First-principles data

[PBE] CoAuSi₂ [Pmc2₁, no. 26]: average volume per atom = 14.2 Å3/atom
[PBEsol] InGaAlSb₃ [P3m1, no. 156]: average volume per atom = 30.8 Å3/atom
[PBEsol] B₁₂Ge₂C [Cm, no. 8]: average volume per atom = 9.4 Å3/atom
[PET-OMAD-S (machine-learned potential)] Zr3TaC4 [Pm-3m]: average volume per atom = 12.2 Å3/atom
[rVV10] PbGeSi₆C₆Sn₂ [Pm, no. 6]: average volume per atom = 16.1 Å3/atom
[r²SCAN+D3(BJ)] LiSi₂N₃ [Cmc2₁, no. 36]: average volume per atom = 9.5 Å3/atom
[PET-MAD-S 1.6 (machine-learned potential)] TiPtSi [F4̄3m, no. 216]: average volume per atom = 16.8 Å3/atom
[PBE] SrCuP [P6₃/mmc, no. 194]: average volume per atom = 21.2 Å3/atom
[PBE] SiGe [Pnma]: average volume per atom = 22.0 Å3/atom
[MACE-MPA-0 (machine-learned potential)] Nb₃CoNi₇ [Cm, no. 8]: average volume per atom = 12.7 Å3/atom
[PET-OMAD-S (machine-learned potential)] GeSiC [P3m1, no. 156]: average volume per atom = 14.0 Å3/atom
[PBE] CaF2 [Fm-3m]: average volume per atom = 14.0 Å3/atom; vs experimental value: volume = 13.59 Å³/atom (diffraction)
[vdW-DF-C09] Zn₂STe [P3m1, no. 156]: average volume per atom = 23.5 Å3/atom
[PET-OMat-S (machine-learned potential)] Hf₄TiCrN₆ [Cmmm, no. 65]: average volume per atom = 11.0 Å3/atom
[PBEsol+D3(BJ)] B6P [R-3m]: average volume per atom = 8.5 Å3/atom
[PBE] α-quartz GeO2 [P3221]: average volume per atom = 14.4 Å3/atom; vs experimental value: volume = 13.53 Å³/atom (diffraction)
[PBEsol] Th2S3-type titanium sesquioxide [Pnma, no. 62]: average volume per atom = 8.9 Å3/atom; vs experimental value: Ti2O3 (R-3c): volume = 10.53 Å³/atom (diffraction)
[r2SCAN] Y₃ThN₄ [Pm3̄m, no. 221]: average volume per atom = 15.4 Å3/atom
[PBE+D3(BJ)] HfZrS3Te [Cm]: average volume per atom = 23.9 Å3/atom
[SevenNet-l3i5 (machine-learned potential)] TaVZr2C2N2 [Pm]: average volume per atom = 11.7 Å3/atom
[PBEsol+D3(BJ)] CsMgCl3 [R-3m]: average volume per atom = 25.6 Å3/atom
[PBEsol] ScAlN₂ [P4/mmm, no. 123]: average volume per atom = 9.9 Å3/atom
[MACE-MPA-0 (machine-learned potential)] RuSbS [P2₁/c, no. 14]: average volume per atom = 18.8 Å3/atom
[CHGNet 0.3.0 (machine-learned potential)] NiAs-type vanadium phosphide: average volume per atom = 13.3 Å3/atom; vs experimental value: volume = 13.62 Å³/atom (diffraction)
[PET-MAD-S 1.6 (machine-learned potential)] C14 HfAl2 [P63/mmc]: average volume per atom = 17.0 Å3/atom
[PBE] tantala (Ta₂O₅) [Cmmm, no. 65]: average volume per atom = 14.1 Å3/atom; vs experimental value: Ta2O5 (Pmmm): volume = 12.73 Å³/atom (diffraction)
[PBE] Mg₃B₂S₆ [Pnnm, no. 58]: average volume per atom = 18.6 Å3/atom
[PBEsol] LuInTa₂O₈ [P2, no. 3]: average volume per atom = 12.2 Å3/atom
[PET-OMAD-S (machine-learned potential)] Sr₄Hf₄Pb₄BiAs [P1, no. 1]: average volume per atom = 28.1 Å3/atom
[PBEsol] In₄AsSb₃ [P4̄3m, no. 215]: average volume per atom = 33.0 Å3/atom
[MACE-MPA-0 (machine-learned potential)] YFeCoB2 [I-4m2]: average volume per atom = 12.1 Å3/atom
[PET-OMAD-S (machine-learned potential)] WS3 [Pm-3m]: average volume per atom = 25.0 Å3/atom